First-principles data

In$_2$Al$_2$SbAs$_3$ (space group Cmmm, No. 65) by r²SCAN+rVV10 => electronic density of states near the Fermi level (within about 0.2 eV) 0.435 states/eV per atom
Ba$_2$SrHgO$_4$ (space group P2/m, No. 10) by GGA-PBEsol => Debye temperature Θ$_D$ from the average sound velocity 259.2 K
Zr2Pd2InP (space group I-42d), +1.5% biaxial strain in the (100) plane by r²SCAN => calculated smallest direct gap 0.523 eV
YCo$_2$P$_2$ (space group I4/mmm, No. 139) by GGA-PBEsol => electronic density of states near the Fermi level (within about 0.2 eV) 0.484 states/eV per atom, spin polarization around the Fermi energy 0.08 %, highest spin moment of any atom 0.578 μB, MAE (positive for easy axis) 0.063 meV per atom, MAE per unit volume (positive for easy-axis anisotropy) 0.751 MJ/m³, orbital magnetic moment of the most magnetic element 0.030 μB
WCo5 (space group Cmmm), on the lattice of MnCo5 by GGA-PBEsol => magnetic moment 0.54 Bohr magnetons per atom
Pt$_9$AlSn$_2$ (space group P4/mmm, No. 123) by GGA-PBEsol => electronic density of states near the Fermi level (within about 0.4 eV) 0.399 states/eV per atom
Ir4CoAl5 (space group P4/mmm) by r²SCAN => magnetic moment 0.05 Bohr magnetons per atom
Ba2MnP2O8 (space group C2/m), +1.6% biaxial strain in the (001) plane by HSE => highest spin moment of any atom 4.374 μB, elastic strain energy 3.626 meV per atom, direction-averaged in-plane stress σ$_{ip}$ (positive for tension) 2.130 GPa
Cs$_2$AuAs (space group Cmcm, No. 63) by PET-OMat-S (machine-learned potential) => K$_0$ 13 GPa
SbPbF$_7$ (space group P-1, No. 2), at 1 GPa by r²SCAN+rVV10 => longest center-to-vertex distance in the Sb coordination polyhedron 1.901 Å, relative change in volume ΔV/V$_0$ -2.326 %
Mg$_2$Al$_2$Se$_5$ (space group P-3m1, No. 164), +3% shear strain between [1-100] and [0001] by r²SCAN+D3(BJ) => calculated bandgap energy 1.88 eV
Li$_2$GeCl$_4$ (space group I4/mmm, No. 139) by HSE => calculated bandgap energy 1.96 eV
CuTa2W5 (space group Pm) by HSE => formation energy 0.15 eV/atom
Y$_8$Au (space group P-62m, No. 189) by SevenNet-l3i5 (machine-learned potential) => cell volume per atom 30.9 Å3/atom
Pt$_3$PdNi$_4$ (space group P4mm, No. 99) by EAM (force field) => cell volume per atom 12.7 Å3/atom
LuNi4Ga2Al (space group R-3m), +1% biaxial strain in the (10-10) plane, other dimensions held by HSE => calculated bandgap energy 0.00 eV
fcc argon (space group Fm-3m, No. 225), at 4 GPa by HSE06+D3 => calculated bandgap energy 10.87 eV; vs experiment: Ar (Fm-3m) at ambient pressure: band gap 14.16 eV (limit of the j=3/2 exciton series)
C$_{16}$H$_2$Br$_2$F$_{10}$N$_4$ (space group P-1, No. 2), at 4 GPa by GW (G₀W₀@HSE06) => calculated smallest direct gap 4.270 eV
Ta$_2$PdSb$_3$ (space group P-4m2, No. 115) by TPSS => electronic density of states near the Fermi level (within about 0.2 eV) 0.666 states/eV per atom
BaScAgSe$_3$ (space group P2$_1$/m, No. 11), -1.6% biaxial strain in the (001) plane by HSE => calculated smallest direct gap 1.550 eV
V$_4$InAlC$_2$ (space group P-6m2, No. 187) by HSE (remark: doubtful: it includes the strain energy of another functional's geometry) => formation energy -0.54 eV/atom
Pd3NiAu2 (space group P4/mmm), spins alternating (001) planes by GGA-PBEsol => lattice parameter along the a axis 2.790 Å, c lattice constant 11.31 Å, mass density 14.56 g/cm^3, average nearest-neighbor distance 2.670 Å
Pb$_2$SnZnTe$_4$ (space group P4/mmm, No. 123), at 8 GPa by r²SCAN => cell volume per atom 27.7 Å3/atom
InBiSb2S3Te3 (space group Cm), Cm order with 100% unlike pairs by vdW-DF-C09 (remark: doubtful: it includes the strain energy of another functional's geometry) => formation energy -0.32 eV/atom